Within r²SCAN, CoFe$_{3}$P$_{4}$O$_{16}$ (Pm) is found to have a magnetic moment per atom of 0.04 μB per atom. AuPd$_{6}$Fe (P4/mmm) (+1.5% biaxial strain in the (110) plane) was studied in GGA-PBE, where its lattice strain Δd/d$_{0}$ of the (110) planes equals -1.253 %. Within r²SCAN+rVV10, rutile-type cobalt(II) fluoride (-0.8% biaxial strain in the (001) plane) is found to have a calculated VBM–CBM gap of 1.59 eV. Experimentally, BP (F-43m) has a band gap of 2.0 eV (300 K). boron phosphide (BP) (R-3m) was studied in HSE06@PBE, where its calculated VBM–CBM gap equals 1.45 eV. PdPt2Si3 (P4mm) was studied in SevenNet-l3i5 (machine-learned potential), where its K$_{0}$ equals 183 GPa. Measurements on unstrained Ta2NiS5 (Cmcm) find a band gap of 0.3 eV (single crystal, 15 K, electronic Raman scattering). Within LDA, tantalum nickel sulfide (Ta$_{2}$NiS$_{5}$) (Cmcm) (+1% biaxial strain in the (010) plane) is found to have a calculated VBM–CBM gap of 0.00 eV. Pb$_{2}$Al$_{2}$Ni$_{7}$ (P-6m2) was studied in AM05, where its density of states within about 0.4 eV of the Fermi energy equals 0.599 states/eV per atom. Within PET-MAD-S 1.6 (machine-learned potential), Sn$_{2}$Si$_{2}$CGe$_{3}$ (R3m) (-1% biaxial strain in the (0001) plane) is found to have an E$_{strained}$ − E$_{unstrained}$ of 2.014 meV atom⁻¹ and a mean biaxial stress (tension positive) of -1.574 GPa.